formula; space group; case; measured; method; calculated VBM–CBM gap [eV]
TiMoSe4; Imma; -; -; PBEsol; 0.00
Ag₂AuSn; P3m1, #156; (0001) in-plane biaxial strain of +1%; -; vdW-DF-cx; 0.00
cubic CsPbBr3; Pm-3m; -2.4% uniaxial strain along [111]; -; GW (G0W0@LDA); 2.38
Ir₂CoAl₃; C2/m, #12; -1.2% uniaxial strain parallel to [010]; -; PBEsol; 0.00
TiSiC₂; P3m1, #156; (0001) in-plane biaxial strain of -0.75%; -; HSE06; 1.71
Al₄P₂AsSb; Cm, #8; -; -; HSE06; 1.45
CsYMoWO₈; P3m1, #156; fixed CsScMoWO₈ cell; -; RPBE; 4.17
ZrTiO₄ (zirconium titanate); Cmmm, #65; (001) in-plane biaxial strain of -2%; unstrained ZrTiO4 (alloy, Pbcn): band gap 3.65 eV (diffuse reflectance at room temperature); HSE06; 3.68
CuO (cupric oxide); P4₂/mmc, #131; [110], [001] shear strain component = +3%; -; PBE; 0.00
W₂Se₃S; -; nanosheet, uniaxial Δa/a_0 = +3% at fixed transverse dimensions, with a the shortest lattice vector; -; HSE06@PBE; 1.88
Ta₂W₂Se₅Te₃; P3m1, #156; (0001) in-plane biaxial strain of -0.75%; -; PBEsol; 0.00
Cs₂TlBiCl₆; Fm-3m, #225; -; -; HSE06@PBE; 2.40